Computed values

compound, space group, case, method, remark, highest phonon wavenumber at q = 0 (without LO–TO splitting) [cm^-1], expt.
zinc-blende InP, F-43m, +2% biaxial strain in the (001) plane, PBE, without LO-TO splitting, 277, "unstrained InP (zinc blende, F-43m): highest zone-centre phonon = 305 cm⁻¹ (single crystal, 300 K, Raman scattering)"
C15 Pd2Sr, -, same cell size and shape as SrRh2, RPBE, without LO-TO splitting, 224, -
CaCdI4, P2/m, -, PBE+D3(BJ), without LO-TO splitting, 203, -
Pd2InAl3, Fmm2, -, MACE-MPA-0 (machine-learned potential), without LO-TO splitting, 265, -
AgAlCuNi, F-43m, -, PBEsol, without LO-TO splitting, 292, -
BiSbSeTe2, R3m, biaxially strained by +3.6% in the (0001) plane, PBE+D3(BJ), without LO-TO splitting, 157, -
β-N4Si3, P63/m, 10 GPa, PBEsol, without LO-TO splitting, 1087, N4Si3 (P63/m) at ambient pressure: highest zone-centre phonon = 1047 cm⁻¹ (Raman)
rock-salt ScN, Fm-3m, on the lattice of HfN, vdW-DF-cx, without LO-TO splitting, 294, "ScN (Fm-3m): highest zone-centre phonon = 340.7 cm⁻¹ (film, spectroscopic ellipsometry)"
InGa5As6, P3m1, -1% uniaxial strain along [0001], MACE-MPA-0+D3(BJ) (machine-learned potential), without LO-TO splitting, 262, -
Ge2Si, I-4m2, biaxially strained by +2% in the (001) plane, PBEsol, without LO-TO splitting, 389, -
ScPb2AsS6, Fm-3m, -, PET-OMAD-S (machine-learned potential), without LO-TO splitting, 389, -
Ag4BClN2, P4/mmm, -, PET-OMAD-S (machine-learned potential), without LO-TO splitting, 1522, -
CuOPbS, Pmmm, -, PBEsol, without LO-TO splitting, 411, -
PtPdCo2Si4, Pm, -, MACE-MPA-0 (machine-learned potential), without LO-TO splitting, 403, -
Sn6SeTe5, P2/m, -, PET-OMAD-S (machine-learned potential), without LO-TO splitting, 133, -
bütschliite C2CaK2O6, -, biaxially strained by -3% in the (10-10) plane, PBEsol, without LO-TO splitting, 1435, unstrained C2CaK2O6 (R-3m): highest zone-centre phonon = 1401 cm⁻¹ (Raman spectroscopy)